formula  space group  case  functional  remark  result  measured
lithium niobate-type MgGeO<sub>3</sub>(11-20)  -  against: InP  r2SCAN  -  ionization potential (semilocal DFT) 8.19 eV; electron affinity (semilocal DFT) 4.65 eV  -
Zr5CN4  R-3m  pH: 1  a Pourbaix diagram (r2SCAN, with tabulated energies of ions and oxides)  -  thermodynamic driving force for aqueous decomposition at pH 1 and a potential of 0.3 V 2.14 eV per atom; fraction of non-O, non-H atoms dissolved or released as gas at pH 1 and 0.3 V 50 %; volume of oxygen-bearing solid decomposition products relative to the original volume at 0.3 V and pH 1 1.4  -
Ti<sub>8</sub>K<sub>2</sub>Cs<sub>3</sub>O<sub>18</sub>  Pm  -  r2SCAN  -  density 4.00 g/cm3; formation energy ΔE<sub>cp</sub> relative to the most competing phases 41 meV per atom; atomisation energy per atom 5.97 eV per atom; DOS at E<sub>F</sub> 0.09 per eV per atom  -
CdSr<sub>2</sub>S<sub>2</sub>F<sub>2</sub>(103)  P4<sub>2</sub>/nmc  -  r2SCAN  -  E<sub>surf</sub> 0.67 J m⁻²  -
Al2SbAs  P3m1  -  r2SCAN+rVV10  -  modulus of rigidity (G) 36 GPa; E-modulus 92 GPa  -
Nb<sub>4</sub>KrF<sub>22</sub>  P-1  -  HSE06  -  calculated bandgap 5.50 eV  -
FeCo<sub>2</sub>Si  Cmcm  -  r2SCAN  -  average volume per atom 11.0 A^3/atom  -
RbKHfO<sub>4</sub>  P-1  nonmagnetic calculation  r2SCAN  -  average volume per atom 17.3 A^3/atom  -
Ni<sub>2</sub>Sc<sub>3</sub>Si<sub>3</sub>(010)  Cmcm  nonmagnetic calculation  r2SCAN  -  E<sub>vac</sub> − E<sub>F</sub> 3.29 eV  -
Ti<sub>2</sub>YCeBa<sub>2</sub>N<sub>6</sub>  P-1  -  r2SCAN  -  density 5.58 g/cm3; formation energy ΔE<sub>cp</sub> relative to the most competing phases 26 meV per atom; atomisation energy per atom 5.79 eV per atom  -
AlAs  Pbca  -  r2SCAN+rVV10  -  average volume per atom 23.8 A^3/atom  AlAs (F-43m): volume 22.67 Å³/atom (diffraction)
Th2SiTe2  R-3m  -  r2SCAN+rVV10  -  density 7.22 g/cm3; formation energy ΔE<sub>cp</sub> relative to the most competing phases 186 meV per atom; atomisation energy per atom 5.55 eV per atom  -
Zr<sub>3</sub>MgCeN<sub>6</sub>  P2<sub>1</sub>/m  neutral vacant N site  r2SCAN  unsure  change in net magnetic moment per vacancy 0.00 μB  -
Zn<sub>2</sub>SiS<sub>4</sub>  I-4  -  HSE06  -  calculated bandgap 3.87 eV  -
U<sub>2</sub>CaSrO<sub>8</sub>  C2/m  -  r2SCAN  -  average volume per atom 13.2 A^3/atom  -
CoMn  Cmmm  -  r2SCAN  -  average volume per atom 12.1 A^3/atom  -
Al<sub>6</sub>Zn<sub>2</sub>Cu<sub>3</sub>Li<sub>3</sub>SeS<sub>13</sub>  P1  -  r2SCAN  -  formation energy from the elements -1.14 eV per atom  -
CsLaV2O7  P63/mmc  -  r2SCAN  -  bulk modulus 67 GPa  -
GaMo<sub>6</sub>Si<sub>11</sub>  P2<sub>1</sub>/m  -  r2SCAN  -  magnetization M 0.00 μB/atom  -
Ti<sub>2</sub>PtZnLi<sub>2</sub>O<sub>8</sub>  P2<sub>1</sub>2<sub>1</sub>2<sub>1</sub>  -  r2SCAN  -  density 5.59 g/cm3; formation energy ΔE<sub>cp</sub> relative to the most competing phases 6 meV per atom; atomisation energy per atom 5.35 eV per atom  -
GaPt<sub>2</sub>GeSe<sub>8</sub>  C2/m  -  r2SCAN+D4  -  average volume per atom 21.1 A^3/atom  -
CsSn15Te15F  P1  -  r2SCAN+rVV10  -  formation energy from the elements -0.42 eV per atom  -
AlGaNa<sub>2</sub>O<sub>4</sub>  P2/m  -  r2SCAN  -  magnetization M 0.00 μB/atom  -
Mn<sub>9</sub>Co<sub>4</sub>O<sub>26</sub>  C2/c  -  r2SCAN+U+rVV10  -  formation energy from the elements -1.46 eV per atom  -
NiErSi  Pnma  -  r2SCAN  -  bulk modulus 124 GPa  -
Co15IrPt56  C2/m  -  r2SCAN  -  maximum local magnetic moment 2.32 μB; μ_0M_s 0.53 T; abs((N_↑ − N_↓)/(N_↑ + N_↓)) at E<sub>F</sub> 5 %; energy gain of the FM state over the most stable alternative spin configuration 15 meV per magnetic atom  -
Cu3AuTe2  I4132  -  r2SCAN+rVV10  -  formation energy from the elements 0.09 eV per atom  -
Sr<sub>3</sub>SiO<sub>5</sub>  P4/ncc  site: Sr1  PBEsol, at the excited state's structure  -  E<sub>CBM</sub> − E(Ce³⁺ 5d) 0.95 eV  -
SnCaBa  P4/nmm  -  r2SCAN  -  formation energy from the elements -0.81 eV per atom  -
Au<sub>4</sub>Y<sub>2</sub>Na  I4/mmm  -  r2SCAN  -  modulus of rigidity (G) 25 GPa; E-modulus 61 GPa  -
LaAsS  Pnma  -  r2SCAN+rVV10  -  modulus of rigidity (G) 50 GPa; E-modulus 124 GPa  -
Mo<sub>6</sub>La<sub>3</sub>PbO<sub>24</sub>  P1  -  r2SCANh  -  average volume per atom 14.9 A^3/atom  -